With GGA-PBEsol, we obtain for B2 NiMn [Pm-3m] an average volume per atom of 11.9 Å³ per atom. In experiments on it, the volume is 13.23 Å³/atom (diffraction).

Calculations on Ag3Ni3Sn2 [R3m] with GGA-PBEsol yield a DOS within ~0.2 eV of E_F of 0.504 states/eV per atom.

With PET-OMAD-S (machine-learned potential), we obtain for Ge4Nb2TaW [R3m] a lowest zone-center optical phonon frequency (negative if imaginary) of 64.86 cm^-1.

With GGA-PBE, we obtain for ordered Ga0.25Al0.75N [Pm] (remark: doubtful: it includes the strain energy of another functional's geometry) an enthalpy of formation of -1.15 eV/atom.

With GGA-PBEsol, we obtain for AsBGaSb [Pmm2] (at the lattice parameters of InBAsSb) a DOS within ~0.2 eV of E_F of 0.444 states/eV per atom and a ⟨v_F⟩ of 6.436 10⁵ m/s.

With vdW-DF-cx, we obtain for AlO3Y [R32] an enthalpy of formation of -3.34 eV/atom. When AlO3Y (perovskite, Pnma) is measured, the formation enthalpy is -1813.4 kJ/mol (298 K).

Calculations on AuNi7 [Fm-3m] ([110], [001] shear strain component = +1.5%) with MACE-MPA-0 (machine-learned potential) yield a strain-induced change in total energy of 0.999 meV/atom and a shearing stress of 1.806 GPa.

With PBE+D3(BJ), we obtain for MoS8Sn2W [Pmm2] (+3% axial strain in the [100] direction) an a-axis length of 3.468 Å, a lattice constant b of 10.57 Å, a lattice parameter c of 6.521 Å, a ρ of 5.373 g/cm3, a mean nearest-neighbor separation of 2.436 Å and a shortest bond length from Mo to its first coordination sphere of 2.349 Å.

With r²SCAN, we obtain for CsCl-type ZnZr a calculated band gap of 0.00 eV.

With r²SCAN, we obtain for F2O5Pb3Tl2 [I4/mmm] a direction-averaged hole mass m_h (harmonic mean) of 0.667 m_e.

With HSE, we obtain for ordered Hg0.5Zn0.5Se [P3m1] a calculated band gap of 0.62 eV.

Calculations on Ag3CoCu2 [P4mm] (external pressure of 1.5 GPa) with GGA-PBE yield an average volume per atom of 14.6 Å³ per atom.